Calculated properties

formula, space group, system, functional, remark, result, lab value
La2FeAlO6, R-3, -, vdW-DF-cx, -, N(E) within ~0.2 eV of E_F 0.599 states/eV per atom; DOS spin polarization near E_F -12.49 %; maximum local spin moment 3.252 μB, -
Fe4Co3Ni, Cmmm, -1% biaxial strain in the (001) plane, GGA-PBEsol, -, total magnetic moment per atom 2.1 μB/atom, -
rhombohedral tungsten disulfide, -, +3.6% shear deformation between [1-100] and [0001], LDA, -, wavenumber of the lowest-lying optical phonon at the Brillouin zone centre (negative if imaginary) 301.3 cm^-1, -
TiWC2, Pmm2, -, r²SCAN, -, cell volume per atom 11 Å3/atom, -
SnSiO4, I41md, +1.2% biaxial strain in the (001) plane, r²SCAN+rVV10, -, hole eff. mass (directional harmonic avg.) 1.468 m₀, -
RuIr2Co3, P3m1, -, MACE-MPA-0 (machine-learned potential), -, "elastic stiffness coefficient c44 99.59 GPa; VRH Poisson's ratio 0.294; speed of sound (longitudinal, polycrystalline) 5.657 km s⁻¹; polycrystalline transverse sound velocity 3.055 km s⁻¹; Debye temperature from elastic constants 432.8 K", -
W3GaC, Pm-3m, -, GGA-PBEsol, -, wavenumber of the lowest-lying optical phonon at the Brillouin zone centre (negative if imaginary) 65.56 cm^-1, -
Cs2Ni3P2I2, Fmm2, -1% biaxial strain in the (100) plane, GGA-PBEsol, -, electron effective mass m* 0.75 m₀, -
Mg6SSe3Te2, P3m1, -, PBEsol+D3(BJ), -, calculated smallest direct gap 1.523 eV, -
Tm2Co7In16, Cmmm, -, GGA-PBE, -, ΔH_f 0.0 eV/atom, -
MoCoNiSi3, R3m, -, GGA-PBE, -, N(E) within ~0.2 eV of E_F 0.640 states/eV per atom, -
ordered CdSe0.2Te0.8, R3m, "(0001) biaxial strain, ε = -1.2%", GGA-PBEsol, -, out-of-plane strain ε_⊥ for the (0001) orientation 1.040 %, -
ordered Ge0.125Si0.875, P-43m, -, PBEsol0, -, calculated smallest direct gap 1.544 eV, -
anatase TiO2, I41/amd, +1% biaxial strain in the (001) plane, PBEsol+D3(BJ), -, wavenumber of the lowest-lying optical phonon at the Brillouin zone centre (negative if imaginary) 126.0 cm^-1; ⟨ε_∞⟩ 6.694; isotropically averaged refractive index n(λ → ∞) 2.587; birefringence Δn (n_e − n_o) -0.109, "unstrained TiO2 (anatase, I41/amd): electronic permittivity = 6.25 (at 600 nm), refractive index = 2.5, size of the birefringence = 0.073 (at 589 nm)"
ordered Hf0.5Zr0.5NbO4, P2/m, -, GGA-PBE, -, calculated bandgap 0.0 eV, -
cubic lanthanum dihydride, -, -, TPSS, -, cell volume per atom 15 Å3/atom, volume = 15.09 Å³/atom (diffraction)
indium monoselenide (InSe), I4/mcm, uniaxial strain ∥ [001]: -1%, r²SCAN, -, energy relative to the unstrained structure 0.602 meV per atom; uniaxial tensile stress (negative in compression) -0.677 GPa, -
SnPbGe2, R3m, -, GGA-PBEsol, -, N(E) within ~0.2 eV of E_F 0.109 states/eV per atom, -
CuPt-ordered In0.5Ga0.5P, -, external pressure of 1.5 GPa, GGA-PBEsol, without LO-TO splitting, ω_max(Γ) 361 cm^-1, "In0.5Ga0.5P (alloy, F-43m) at ambient pressure: highest zone-centre phonon = 372 cm⁻¹ (infrared transmission)"
Ti5Ga4, P63/mcm, "-2.4% biaxial strain in the (0001) plane, other dimensions held", r²SCAN, -, N(E) within ~0.4 eV of E_F 0.932 states/eV per atom; avg. in-plane stress (+ = tension) -8.855 GPa, -
ordered CdS0.25Se0.5Te0.25, Pm, "(010) biaxial strain, ε = +1.5%", GGA-PBEsol, -, longest Te bond length in the first coordination shell 2.810 Å; out-of-plane strain ε_⊥ for the (010) orientation -1.529 %, -
Fe4CdB4Pb, Cmmm, external pressure of 16 GPa, GGA-PBEsol, -, N(E) within ~0.2 eV of E_F 0.566 states/eV per atom; DOS spin polarization near E_F -5.97 %; maximum local spin moment 0.968 μB, -
four-layer hexagonal barium ruthenate, -, "(0001) biaxial strain, ε = +3%", GGA-PBE, -, energy relative to the unstrained structure 17.28 meV per atom; avg. in-plane stress (+ = tension) 6.015 GPa, -
InGaAl2O6, R3, -1.2% biaxial strain in the (0001) plane, WC, -, hole eff. mass (directional harmonic avg.) 1.732 m₀, -
WCrO6, P21/m, "(001) biaxial strain, ε = +1%", rev-vdW-DF2, -, longest O bond length in the first coordination shell 2.057 Å; out-of-plane strain ε_⊥ for the (001) orientation -1.547 %, -
GePb2O6, C2, -, GGA-PBE, doubtful, hole eff. mass (directional harmonic avg.) 2.580 m₀, -
ordered Zr0.5Ti0.5Se2, P2/m, "(100) biaxial strain, ε = -3%", LDA, -, cell volume per atom 21 Å3/atom, unstrained Zr0.5Ti0.5Se2 (P2/m): volume = 23.13 Å³/atom (diffraction)
VMn2Sn, Ama2, -, GGA-PBEsol, doubtful, DOS at the Fermi level 0.744 states/eV per atom; DOS spin polarization near E_F 1.07 %; maximum local spin moment 2.074 μB, -
lithium thioantimonate (Li3SbS4), I-43m, -, LDA, -, hole eff. mass (directional harmonic avg.) 0.712 m₀, -
Au7Cu, C2/m, "(100) biaxial strain, ε = +1%", EAM (force field), -, energy relative to the unstrained structure 1.320 meV per atom; avg. in-plane stress (+ = tension) 1.310 GPa, -
indium monosulfide (InS), I4/mcm, external pressure of 2 GPa, GGA-PBEsol, -, cell volume per atom 23 Å3/atom, InS (Pnnm) at ambient pressure: volume = 23.29 Å³/atom (diffraction)
GeSi2N4, P21/m, uniaxial strain ∥ [001]: +2.4%, GGA-PBE, -, cell volume per atom 11 Å3/atom, -